compound  symmetry  case  functional  remark  result  experiment
rhombohedral InGa$_{3}$PAs$_{3}$  R3m  +3% uniaxial strain along [1-100]  GAM  -  strain-induced change in total energy 5.923 meV atom⁻¹; uniaxial stress σ (positive in tension) 2.599 GPa  -
cubic Cu$_{3}$BiSe$_{4}$  P$\bar{4}$3m  -  PET-OMat-S (machine-learned potential)  -  VRH shear modulus G 10.63 GPa; Hill Young's modulus E$_{H}$ 30.06 GPa; elastic tensor component C$_{11}$ 69.89 GPa; elastic tensor component C$_{12}$ 52.36 GPa; elastic tensor component C$_{44}$ 12.09 GPa; Poisson's ratio (Hill) 0.414  -
tetragonal MgPt  P4/mmm  -  PBEsol  doubtful  average Fermi velocity 10.50 10⁵ m/s  -
tetragonal LaNiSb$_{2}$  P4/nmm  +1% biaxial strain in the (110) plane  r2SCAN  -  relative change in the (110) interplanar spacing -0.797 %  -
trigonal Pb$_{3}$Sn$_{3}$S$_{2}$Se$_{4}$  P$\bar{3}$m1  +2.25% uniaxial strain along [1-100], other dimensions held  SG4  -  theoretical band-gap energy 0.00 eV  -
Zr2N2O  I4/mmm  -  r2SCAN  doubtful  conduction-band effective mass 0.37 m_e  -
hexagonal Sc$_{2}$CSb  P6$_{3}$/mmc  on the lattice of Ti2CSb  rev-vdW-DF2  -  mean density of states in a window of roughly ±0.2 eV centred on E$_{F}$ 0.244 states/eV per atom  -
trigonal In$_{3}$Al$_{3}$N$_{2}$Sb$_{4}$  P3m1  -  r²SCAN+SOC  -  mean density of states in a window of roughly ±0.4 eV centred on E$_{F}$ 0.186 states/eV per atom  -
tetragonal gold(I) chloride (AuCl)  I4$_{1}$/amd  +3% biaxial strain in the (001) plane  PBEsol  -  mean atomic volume 25.6 Å³ per atom  -
CaYC4  Cmmm  -  HSE06  -  mean atomic volume 14.5 Å³ per atom  -
In3Ga3SbAs5  Pmm2  -  r2SCAN  -  frequency of the lowest Γ-point optical mode (negative values denote imaginary frequencies) 45.16 1/cm  -
orthorhombic Sr$_{2}$Ni$_{3}$  Immm  -  PET-OMat-S (machine-learned potential)  -  formation enthalpy -0.01 eV/atom  -
monoclinic sodium disulfide (NaS)  C2/m  -  rSCAN  -  mean atomic volume 20.9 Å³ per atom  NaS (R-3m): volume 26.23 Å³/atom (diffraction)
tetragonal BaMg$_{2}$ZnGa  I4mm  -  PBEsol  -  basal-plane ρλ 17.46 10⁻¹⁶ Ω m²; c-axis resistivity scaling figure of merit (ρ$_{0λ}$) 14.86 10⁻¹⁶ Ω m²; Poisson's ratio (Hill) 0.273; isotropic aggregate V$_{P}$ 3.952 km/s; transverse wave speed c$_{T}$ in a polycrystalline solid 2.209 km/s; Debye temperature derived from elastic moduli 250.2 K  -
tetragonal CuAuZnGeSe$_{4}$  I$\bar{4}$  -  PBEsol  without LO-TO splitting  highest phonon wavenumber at q = 0 (without LO–TO splitting) 240 1/cm  -
monoclinic K$_{2}$CdBr$_{2}$Cl$_{2}$  C2/m  -0.75% biaxial strain in the (001) plane  HSE06  -  theoretical band-gap energy 4.54 eV  -